First-principles data

orthorhombic Re<sub>2</sub>P (space group Pnma) was studied in revPBE+D3, where its unit cell dimension a equals 5.518 angstrom, its cell parameter along the b axis equals 2.908 angstrom and its lattice constant c equals 9.955 angstrom. In experiments on Re2P (Pnma), a = 5.54, b = 2.939, c = 10.04 Å (diffraction, on the paper's own axes).

Within revTPSS, CrCl2 (space group Pnnm) is found to have a unit cell dimension a of 6.160 angstrom, a cell parameter along the b axis of 6.688 angstrom and a lattice constant c of 3.424 angstrom. When it is measured, a = 6.624, b = 5.974, c = 3.488 Å (X-ray powder diffraction, on the paper's own axes).

Within optB86b-vdW, B1 ytterbium arsenide is found to have a unit cell dimension a of 5.747 angstrom. Experimentally, it has a = 5.698 Å (NaCl type).

Within DFT (r2SCAN), antifluorite rubidium oxide (space group Fm-3m) is found to have a unit cell dimension a of 6.746 angstrom. In experiments on it, a = 6.742 Å (cubic).

D022 tantalum trialuminide was studied in LAK, where its unit cell dimension a equals 3.855 angstrom and its lattice constant c equals 8.541 angstrom. As measured, it has a = 5.433 Å (D0_22, enlarged cell, a is sqrt2 times conventional).

delafossite CuInO2 (space group R-3m) was studied in BEEF-vdW, where its unit cell dimension a equals 3.371 angstrom and its lattice constant c equals 17.608 angstrom. Experimentally, CuInO2 (R-3m) has a = 3.292, c = 17.388 Å (diffraction).

Within DFT (r2SCAN), orthorhombic HgSO<sub>4</sub> (mercuric sulfate) (space group Pmn2<sub>1</sub>) is found to have a unit cell dimension a of 6.622 angstrom and a lattice constant c of 4.848 angstrom. When HgSO4 (Pmn21) is measured, a = 6.581, b = 4.785, c = 4.821 Å (diffraction, on the paper's own axes).

MnWO4 (space group P2/c) was studied in optB88-vdW, where its unit cell dimension a equals 4.751 angstrom, its cell parameter along the b axis equals 5.760 angstrom, its lattice constant c equals 5.011 angstrom and its beta equals 91.01 deg. In the lab, MnWO4 (P2/c) shows a = 4.83, b = 5.76, c = 4.998 Å (300 K, neutron powder diffraction, on the paper's own axes).